| Compound | Symmetry | Method | Birefringence Δn | Refraction index | measured |
|---|---|---|---|---|---|
| orthorhombic NaIn3S5 | Pbam, orthorhombic | r2SCAN, of the electrons alone, at long wavelengths | 0.066 | 2.574 | - |
| BaCdSiS4 | Ama2 | r2SCAN, of the electrons alone, at long wavelengths | 0.170 | 2.144 | - |
| monoclinic Li2WO4 | C2, monoclinic | r2SCANh, of the electrons alone, at long wavelengths | 0.132 | 1.903 | Li2WO4 (R-3): refractive index = 1.658 (powder, at 589 nm, in the basal plane, grain immersion) |
| rhombohedral CaMgSn2S4 | R-3m, rhombohedral | r2SCAN, of the electrons alone, at long wavelengths | 0.041 | 2.872 | - |
| KNa2Pb3Mg3In3Se12 | I222 | r2SCAN, of the electrons alone, at long wavelengths | 0.084 | 2.963 | - |
| rhombohedral PbLaGaTiO6 | R3, rhombohedral | r2SCANh, of the electrons alone, at long wavelengths | 0.018 | 2.343 | - |
| tetragonal SiB4Se4 | I-4, tetragonal | HSEsol, of the electrons alone, at long wavelengths | 0.044 | 2.871 | - |
| triclinic Mg2Ti3O8 | P1, triclinic | PBE0, of the electrons alone, at long wavelengths | 0.200 | 2.102 | - |